DFT results

| Crystal | Symmetry | Case | lab value | Functional | Remark | Result |
|---|---|---|---|---|---|---|
| RuRhAl2 (110) surface | P4/mmm, tetragonal | 10.5 Å film | - | LDA | - | electronic density of states near the Fermi level (within about 0.2 eV) 0.607 states/eV per atom |
| Ti4CN3 | Pm-3m | - | - | PW91 | - | electronic density of states near the Fermi level (within about 0.4 eV) 0.361 states/eV per atom |
| PbHg2Zn3Se6 | Cm | - | - | PBE | - | mean bond length at the Hg site for 4-fold coordination 2.798 Å |
| In5GaSe6 | - | 2D sheet | - | MACE-MPA-0+D3(BJ) (machine-learned potential) | - | E_form -0.46 eV/atom |
| BN | P-6m2, hexagonal | carbon replacing nitrogen (C_N) (site 1 of 2), 1 in 18 | - | rSCAN | - | net spin magnetisation per cell 1 μ_B; highest spin moment of any atom 0.311 μ_B |
| SnPtS2Se2 | C2/m, monoclinic | 2D sheet, 2 layers | - | HSE06@PBE | - | computed electronic band gap 1.15 eV |
| theta-Al2O3 | - | nitrogen replacing oxygen (N_O) (site 2 of 3), 16.7% N | undoped Al2O3 (θ, C2/m): band gap 7.4 eV | PBE+D4 | - | computed largest gap near E_F 2.225 eV; computed E_gap (HOMO-LUMO) 0.945 eV |
| W2MoS6 | - | Bi substituting for W (site 1 of 2) in a sheet, 25% Bi | - | r2SCAN | doubtful | computed largest gap near E_F 0.314 eV |
| β-GaSe | P6_3/mmc, hexagonal | 2D sheet, 2 layers | bulk GaSe (P63/mmc): smallest direct gap 1.97 eV (powder, diffuse reflectance) | HSE06@PBE | - | computed lowest direct band-gap energy E_dir 2.313 eV |
| SrAl4 (100) surface | I4/mmm, tetragonal | 11.0 Å film | - | r2SCAN | - | electronic density of states near the Fermi level (within about 0.2 eV) 0.334 states/eV per atom |
| HfTiO4 (001) surface | C2/m, monoclinic | 14.5 Å film | - | PBEsol | - | ionization potential 6.89 eV |
| LiH | Fm-3m | (110) surface, 4.2 Å film | - | PBE | - | ionization potential 4.02 eV |
| SnSb2Te4 | R-3m, rhombohedral | 2D sheet, 2 layers | - | LDA | - | computed electronic band gap 0.34 eV |
| Ga5P3As2 (11-20) surface | R3m, rhombohedral | 7.9 Å film | - | r2SCAN | - | ionization potential 5.44 eV |
| Y2GeSiO7 | Cm, monoclinic | - | - | PBE | - | computed largest gap near E_F 4.430 eV; computed E_gap (HOMO-LUMO) 4.430 eV |
| hexagonal CdTe (10-10) surface | - | 16.2 Å film | - | PBE | - | mean NN distance 2.826 Å; separation of the film's two opposite outermost atomic planes 13.99 Å; smallest interatomic separation 2.740 Å |
| Mg2ZrO4 | I-42d, tetragonal | nitrogen replacing oxygen (N_O), 12.5% N | - | LDA | - | computed largest gap near E_F 2.276 eV; computed E_gap (HOMO-LUMO) 0.324 eV |
| Ga2AlAs3 | Cc | - | - | GFN1-xTB (tight binding) | - | K_0 59 GPa |
| TiNiSi2 | Pmn2_1, orthorhombic | - | - | PET-MAD-S 1.6 (machine-learned potential) | - | atomic volume 12.8 Å^3/atom |
| HgGeO3 | R32 | - | - | PBE | - | cell length a 5.575 Å; c 13.67 Å |
| InGa2Al2Sb5 (11-20) surface | R3m, rhombohedral | 4.5 Å film | - | PBE | - | ionization potential 4.94 eV |
| GaP | R-3m, rhombohedral | neutral phosphorus-on-gallium antisite (P_Ga), 28-atom cell | undoped GaP (phase not stated): band gap 2.25 eV (298 K, from conductivity slope or optical absorption edge, not stated which) | PBE | - | computed largest gap near E_F 0.424 eV; computed E_gap (HOMO-LUMO) 0.176 eV |
| TaW5 | P2/m | (100) surface, 5.5 Å film | - | LDA | - | mean NN distance 2.541 Å; separation of the film's two opposite outermost atomic planes 3.905 Å; smallest interatomic separation 2.496 Å |
| SnCdTe2 (11-20) surface | R-3m, rhombohedral | 4.4 Å film | - | PBEsol | - | mean NN distance 2.810 Å; separation of the film's two opposite outermost atomic planes 2.490 Å; smallest interatomic separation 2.782 Å |